Calculated properties

DFT-PBE gives Pt₄FeDy (P-6m2) a density of states within about 0.2 eV of the Fermi level of 3.168 states/eV per atom, a spin polarisation near the Fermi level of -76.88 % and a largest spin moment on one atom of 4.664 μB.

SevenNet-l3i5 (machine-learned potential) gives Fe₂CuSe₄ (Fd-3m) a longitudinal speed of sound in a polycrystal of 4.313 km/s, a transverse speed of sound in a polycrystal of 1.971 km/s and an elastic Debye temperature of 250.4 K.

Experimentally, SnK2Cl6 (Fm-3m) has a volume of 27.45 Å³/atom (diffraction). MACE-MPA-0 (machine-learned potential) gives cubic SnK₂Cl₆ a volume of 29.6 Å³/atom.

DFT-r2SCAN gives ZrCoP₂ (P4/nmm) (+3% uniaxial strain parallel to [001]) a volume of 14.5 Å³/atom.

DFT-PBEsol gives a nanosheet of SnSe (biaxially strained in plane by -2%) a calculated smallest direct gap of 0.817 eV.

DFT-HSE06 gives SnSi₃S₈ (C2) (shear strain of +3.6% between the [010] and [001] directions) a calculated smallest direct gap of 3.342 eV.

PET-OMat-S (machine-learned potential) gives Mn₃VO₈ (C2/m) (remark: without LO-TO splitting) a highest zone-center phonon frequency of 700 cm-1.

Experimentally, WS2 (P63/mmc) has a = 3.154, c = 12.362 Å (tungstenite) and a density of 7.75 g/cm³ (2H). rev-vdW-DF2 predicts that tungstenite (WS₂) (P6₃/mmc) has a lattice constant a of 3.170 Å, a lattice constant c of 12.40 Å, a density of 7.629 g/cm³ and a mean distance to the nearest neighbour of 2.416 Å.

SCAN predicts that a nanosheet of MoW₂S₆ has an ionization energy of 5.98 eV.

DFT-PBEsol gives NiSi (Pmmn) a lowest optical phonon at the zone centre (negative if imaginary) of 181.0 cm⁻¹.

revPBE gives SnSiO₄ (C2) (remark: doubtful: it includes the strain energy of another functional's geometry) a formation energy of -1.87 eV/atom.

DFT-r2SCAN gives TaPb₂ScO₆ (Amm2) a hole mass (harmonic mean over directions) of 0.613 m_e.